Benchmark for filled skutterudite YFe4P12

Bulk modulus: calculated: MACE-MPA-0 (machine-learned potential) 177.9 GPa; r²SCAN 166 GPa; GGA-PBEsol 175.1 GPa; HSE 171.4 GPa | lab: 144 GPa (filled skutterudite)
Band gap: calculated: r²SCAN 0.00 eV | lab: 0 eV (filled skutterudite, a metal, no gap)
Lattice constant a: calculated: r²SCAN 7.757 Å | lab: 7.791 Å (polycrystal, 295 K, powder XRD); 7.79 Å (filled skutterudite)